Computed values

According to BEEF-vdW, MgY2SiO6 in R-3 has a calculated Eg of 5.23 eV. At the DFT-HSE06 level, intermetallic TaTi2Al4 in I4/mmm shows a calculated Eg of 0.00 eV. At the PBEsol+DMFT level, titanium gallium oxide (Ti6Ga2O) in Fm-3m shows a calculated Eg of 0.00 eV. At the DFT-HSE06 level, In3Ga2As4Sb in R3m (+2% biaxial strain in the (0001) plane) shows a calculated Eg of 0.00 eV. According to DFT-HSE06, calcium magnesium phosphide (CaMg2P2) in P-3m1 (under uniaxial strain of -3.6% in the [0001] direction) has a calculated Eg of 1.85 eV. According to DFT-r2SCAN, GaBP2 in P3m1 (under uniaxial strain of -1% in the [1-100] direction) has a calculated Eg of 0.43 eV. At the optB88-vdW level, CaCs2GeCl6 in Fm-3m shows a calculated Eg of 3.82 eV. According to r²SCANh, SnGe2N4 in Imma (+1.5% biaxial strain in the (010) plane, other dimensions held) has a calculated Eg of 1.69 eV. According to DFT-HSE06, Cd2Zn2SeTe3 in C2 has a calculated Eg of 1.68 eV. At the DFT-HSE06 level, 312 MAX phase Ti3C2Ge ((0001) plane strained biaxially by +1.6%, remaining dimensions unchanged) shows a calculated Eg of 0.00 eV. In experiments on unstrained Ti3C2Ge (MAX phase, P63/mmc), the band gap is 0 eV (a metal, no gap). At the HSE12s level, intermetallic InScCu2 in Immm shows a calculated Eg of 0.00 eV. According to DFT (LDA), titanium ruthenium boride (TiRu3B) in Pm-3m has a calculated Eg of 0.00 eV. At the HISS+SOC level, intermetallic WRuAl in P3112 shows a calculated Eg of 0.00 eV. At the WC level, AlB2N3 in Imm2 (at p = 5 GPa) shows a calculated Eg of 3.01 eV. According to r²SCAN-L, A15 V3Si in Pm-3n has a calculated Eg of 0.00 eV. In the lab, it shows a band gap of 0 eV (a metal, no gap). According to DFT-HSE06, Hg2Cd2SeS2Te in Pm (under uniaxial strain of +1% in the [010] direction) has a calculated Eg of 0.36 eV. According to DFT-HSE06, magnesium cadmium selenide (MgCd5Se6) in R3 has a calculated Eg of 1.88 eV. According to HISS, intermetallic PdAg3 in I4/mmm has a calculated Eg of 0.00 eV. According to AM05, GaAlLaCaSi2 in C2/m has a calculated Eg of 0.00 eV. According to DD-PBE0+SOC, ZnCaOS in P63mc has a calculated Eg of 4.46 eV. Experimentally, it has an optical gap of 4.5 eV (the peak of the host exciton's band, not its onset, at 10 K, by luminescence excitation spectroscopy, on a powder). At the LDA (VWN) level, GeGaAsSe in P3m1 (lattice fixed to that of GeGaAsS) shows a calculated Eg of 0.31 eV. At the DD-r²SCANH level, cubic ZnO2 ((001) biaxial strain, ε = -1.5%) shows a calculated Eg of 5.76 eV. In the lab, ZnO2 (Pa-3) shows a band gap of 4.6 eV (nanostructure, optical absorption). According to DFT (LDA), intermetallic Nb5Ru in Cmmm has a calculated Eg of 0.00 eV. At the MS1 level, iridium germanide (IrGe) in P63/mmc shows a calculated Eg of 0.00 eV. As measured, IrGe (Pnma) has a band gap of 0 eV (a metal, no gap). According to DFT-HSE06, intermetallic In3BiPt in Cm has a calculated Eg of 0.00 eV. According to DD-r²SCANH, SnZn3Se2Te2 in Amm2 has a calculated Eg of 1.26 eV. According to PBEsol+DMFT, intermetallic Rh2ZnAl in Fm-3m (under uniaxial strain of -1% in the [001] direction) has a calculated Eg of 0.00 eV. According to DFT-r2SCAN, Ga2TeSe in P-6m2 has a calculated Eg of 0.66 eV. As measured, GaTe0.5Se0.5 (alloy, monoclinic, C2/m) has a band gap of 1.8 eV (nanostructure, photoluminescence). At the DFT (LDA) level, NaO2Cl in C2/c shows a calculated Eg of 2.29 eV. At the DFT (LDA) level, tantalum oxide (TaO) in P4/nmm (under uniaxial strain of +1.2% in the [001] direction) shows a calculated Eg of 0.00 eV. According to DFT-HSE06, magnesium copper phosphide (MgCuP) in P4/nmm has a calculated Eg of 0.67 eV. At the DFT-HSE06 level, Ru3RhSn8 in P422 (+2% biaxial strain in the (100) plane) shows a calculated Eg of 0.00 eV.